First-principles data

We ran r²SCAN on hexagonal Cu1 Pb3 Y5 in P63/mcm and found that its B0 is 64 GPa.

When rhombohedral In3 Te2 in R-3m is calculated with r2SCAN, from the Fermi surface, the mean intraband plasma frequency is 2.13 eV.

We ran a model fitted to full electron-phonon transport (PBEsol, on bands fitted to HSE06's) on orthorhombic La2 O5 Sr2 in Cmce (remark: not converged) and found that its maximum n-type power factor (direction-averaged, from a model fitted to full matrix elements) is 2.5 μW/(cm K²).

We ran r²SCAN on hexagonal Fe3 Hf2 Ir1 in P63/mmc and found that its theoretical density is 13.41 g cm⁻³, its decomposition energy (negative if stable) is 40 meV atom⁻¹, its atomization energy per atom is 6.11 eV/atom and its Fermi-level density of states is 0.51 per eV per atom.

When rhombohedral Al1 Cd3 In1 O6 in R3m is calculated with r²SCAN, the r2SCAN Boltzmann-transport lattice thermal conductivity κl along the best-conducting direction at 300 K is 8.48 W/mK.

When orthorhombic B4 Cr3 in Immm (treated as non-magnetic) is calculated with r²SCAN, the B0 is 317 GPa.

We ran r²SCAN on cubic Al1 O1 Zr3 in Pm-3m and found that its theoretical density is 6.02 g cm⁻³, its decomposition energy (negative if stable) is 156 meV atom⁻¹, its atomization energy per atom is 5.97 eV/atom and its Fermi-level density of states is 1.00 per eV per atom.

When monoclinic I2 Nb1 Se2 in C2/m is calculated with r2SCAN+rVV10, the theoretical density is 5.54 g cm⁻³, the decomposition energy (negative if stable) is -27 meV atom⁻¹ and the atomization energy per atom is 3.69 eV/atom.

When tetragonal Al2 S1 Zr4(103) in I-42d is calculated with r²SCAN, the surface energy γ is 1.53 J m⁻².

When triclinic As14 Mo1 O24 in P1 is calculated with G0W0@r2SCAN, the fast impact-ionisation onset E_onset (electrons, G0W0) is 9.34 eV, the theoretical G0W0 quasiparticle gap used in the ionisation rate calculation is 6.10 eV, the onset energy of fast impact ionization for holes (G0W0) is 9.2 eV and the G0W0 quasiparticle lifetime of electrons 15 eV above the conduction band minimum is 1.40 fs.

We ran r²SCAN on PtPb in P63/mmc and found that its theoretical density is 14.97 g cm⁻³, its decomposition energy (negative if stable) is -60 meV atom⁻¹, its atomization energy per atom is 4.56 eV/atom and its Fermi-level density of states is 0.48 per eV per atom.

When tetragonal Mn3 O8 Ta2 in I41/a is calculated with HSE06, on the structure from r2SCAN+U, the high-frequency dielectric constant is 4.44.

We ran r²SCAN on hexagonal In1 N1 Ti2(20-21) in P63/mmc and found that its surface energy γ is 1.63 J m⁻².

We ran r²SCAN on wurtzite indium phosphide and found that its formation energy from the elements is -0.37 eV/atom. Experimentally, InP (F-43m) has a formation enthalpy of -22 kcal/mol.

When Zr2AlN MAX phase is calculated with linear response in r2SCAN, the EPC constant λ is 0.38.

We ran r²SCAN on tetragonal Ag1 In1 S4 Zn2(102) in I-42m and found that its surface energy γ is 0.49 J m⁻².

We ran r²SCAN on orthorhombic Ba4 Cu3 Mn2 O4 S4 in Ibam and found that its B0 is 80 GPa.

We ran r2SCAN+rVV10 on monoclinic Cl2 S3 Tl8(201) in C2/m (remark: perhaps lowered by a distortion) and found that its surface energy γ is 0.30 J m⁻².

When hexagonal Al1 C1 O1 Sc1 in P63mc is calculated with full matrix elements in PBEsol, on HSE06's bands, the μh from full matrix elements is 57 cm2/V·s.

When tetragonal Ag2 Si1 Te4 Zn1 in I-4 (carriers: electrons) is calculated with full matrix elements in PBEsol, on HSE06's bands (remark: not converged), the μe from full e–ph matrix elements is 1800 cm2/V·s.

We ran r²SCAN on cubic Mo1 Zn3 in Pm-3m and found that its mean atomic volume is 14.0 Å3/atom.

When calcite-type indium borate in R-3c is calculated with HSE, the theoretical band gap is 4.79 eV. In experiments on InBO3 (R-3c), the band gap is 5.4 eV (powder).

When monoclinic Ca4 Nb25 O40 in P2/m is calculated with r2SCAN, from the optical spectrum, the intraband plasma frequency is 1.83 eV.

We ran r2SCAN+rVV10 on NaLiZnS2 in P3m1 and found that its B0 is 47 GPa.